Compound & Symmetry & Case & Functional & Calculated band gap [eV] & measured \\
\hline
Sc$_{3}$Ga$_{5}$O$_{12}$ & #230 & - & GW (G₀W₀@r²SCAN) & 6.29 & - \\
MgAl$_{2}$S$_{4}$ & #82 & - & HSE06 & 4.41 & MgAl2S4 (Pnma): band gap = 4.33 eV (single crystal, 13 K, optical absorption) \\
As$_{2}$Se$_{3}$ & #12 & - & HSE06 & 1.06 & As2Se3 (P21/c): band gap = 1.99 eV (single crystal, 10 K, electroabsorption) \\
LaBi2O4Cl & P4/mmm & - & GW (G₀W₀@HSE06) & 2.85 & LaBi2O4Cl (P21/c): band gap = 2.79 eV (powder, optical absorption edge) \\
InAlN2 & Pna21 & - & HSE06 & 2.78 & Al0.5In0.5N (alloy, wurtzite, P63mc): optical gap = 2.56 eV (film, sputtered on sapphire, degenerate n-type 10^20-10^21 cm-3, Burstein-Moss shifted) \\
cubic Li$_{2}$S & - & - & HSE06 & 4.34 & - \\
FeO & C2/m & - & HSE06 & 2.29 & - \\
Y$_{2}$NpS$_{3}$ & #139 & - & r2SCAN & 0.00 & - \\
Mn3Se2S4 & P3m1 & - & HSE06 & 0.00 & - \\
Rb3TaTe3Se & R3m & - & HSE06 & 2.14 & - \\
Ca(N3)2 & Fddd & - & HSE06 & 4.77 & - \\
K$_{2}$Sn$_{2}$Se$_{5}$ & #15 & - & r²SCAN+rVV10 & 1.28 & - \\
gamma-LiAlSiO$_{4}$ & - & - & r2SCAN & 5.90 & - \\
double perovskite Sr$_{2}$CdTeO$_{6}$ & - & - & HSE06 & 3.57 & band gap = 3.8 eV (powder, diffuse reflectance) \\
Sc$_{2}$CoIn & #123 & - & r2SCAN & 0.00 & - \\
Sc3Co8Sn & P3m1 & no spin & r2SCAN & 0.00 & - \\